DFT results

cubic BaZrO3 (Pm-3m), Hf substituting for Ba, 1 in 8 | rev-vdW-DF2 (remark: doubtful: the moment doesn't fit the electron count, so bands are partly filled on this k-mesh) | calculated largest eigenvalue gap in the neighborhood of the Fermi level: 3.412 eV | calculated electronic gap between occupied and empty levels: 0.000 eV; vs measured: undoped BaZrO3 (Pm-3m): band gap = 4.97 eV (powder, 295 K, diffuse reflectance)
lithium niobite (LiNbO<sub>2</sub>), Ir<sub>Li</sub>, 12.5% Ir doping | DFT-PBEsol | calculated largest eigenvalue gap in the neighborhood of the Fermi level: 0.593 eV | calculated electronic gap between occupied and empty levels: 0.593 eV
Ag<sub>2</sub>HgSnS<sub>2</sub>Se<sub>2</sub> (Fmm2), Ta<sub>Sn</sub>, 1/4 substitution | DFT-HSE06 | calculated largest eigenvalue gap in the neighborhood of the Fermi level: 0.910 eV | calculated electronic gap between occupied and empty levels: 0.000 eV
MgTe (Imm2), (110) biaxial strain, ε<sub>∥</sub> = +0.5% | DFT-HSE06 | calculated largest eigenvalue gap in the neighborhood of the Fermi level: 3.219 eV | calculated electronic gap between occupied and empty levels: 3.219 eV; vs measured: unstrained MgTe (phase not stated): band gap = 3.49 eV